Simulation summary

## BGSe [No. 7], on the r2SCAN+rVV10 structure
evGW0 results
calculated Eg: 3.24 eV
observed: band gap 2.91 eV (80 K)

## Mg3Al2Si3O12 [No. 230], on the r2SCAN structure
DFT-HSE06 results
calculated Eg: 7.05 eV
observed: band gap 8.7 eV (pyrope, 300 K, normal-incidence specular reflectance)